{"compound": "orthorhombic Ba2TiGe2O8 (barium titanium germanate)", "space_group": "#35", "method": "HSEsol", "calculated band gap Eg [eV]": 5.61}
{"compound": "hexagonal yttrium manganite", "space_group": "#185", "system": "using the r2SCAN+U-optimized structure", "measured": "optical gap = 1.35 eV (powder, absorption edge)", "method": "HISS", "calculated band gap Eg [eV]": 3.51}
{"compound": "orthorhombic LiGaSe2 (lithium gallium selenide)", "space_group": "#33", "system": "structure relaxed at the r²SCAN level", "measured": "band gap = 3.3 eV (powder, diffuse reflectance)", "method": "DD-RSH-CAM with spin-orbit coupling", "calculated band gap Eg [eV]": 3.82}
{"compound": "wolframite-type zinc tungstate", "system": "structure relaxed at the r²SCAN level", "method": "DD-r²SCANH with spin-orbit coupling", "calculated band gap Eg [eV]": 5.04}
{"compound": "triclinic K2Au2SnS4", "space_group": "#2", "system": "lattice parameters and atomic positions from r2SCAN+rVV10", "measured": "band gap = 2.75 eV (triclinic)", "method": "G₀W₀@r²SCAN, plus r²SCAN's shift by spin-orbit coupling", "calculated band gap Eg [eV]": 3.14}
{"compound": "tetragonal Tl4CdI6", "space_group": "#128", "system": "lattice parameters and atomic positions from r2SCAN+rVV10", "measured": "band gap = 2.8 eV (direct)", "method": "G₀W₀@r²SCAN", "calculated band gap Eg [eV]": 3.30}
{"compound": "hexagonal chromium disilicide", "measured": "band gap = 0.35 eV (C40, single crystal)", "method": "HSE06+D3", "calculated band gap Eg [eV]": 1.38}
{"compound": "defect chalcopyrite zinc gallium selenide", "space_group": "#82", "measured": "band gap = 2.2 eV (defect chalcopyrite, 298 K, approximate)", "method": "r²SCAN0", "calculated band gap Eg [eV]": 3.54}
{"compound": "trigonal Mg3Sb2 (magnesium antimonide)", "space_group": "#164", "measured": "band gap = 0.82 eV (α, 298 K)", "method": "B3LYP", "calculated band gap Eg [eV]": 1.01}
{"compound": "hexagonal In2BP3O12", "space_group": "#176", "method": "BEEF-vdW", "calculated band gap Eg [eV]": 3.89}
{"compound": "hexagonal CaZnOS (calcium zinc oxysulfide)", "space_group": "#186", "system": "structure relaxed at the r²SCAN level", "measured": "optical gap = 4.5 eV (the peak of the host exciton's band, not its onset, at 10 K, by luminescence excitation spectroscopy, on a powder)", "method": "DD-RSH-CAM with spin-orbit coupling", "calculated band gap Eg [eV]": 4.94}
{"compound": "orthorhombic Cd2SnO4 (cadmium stannate)", "space_group": "#55", "system": "structure relaxed at the r²SCAN level", "method": "B3LYP", "calculated band gap Eg [eV]": 2.37}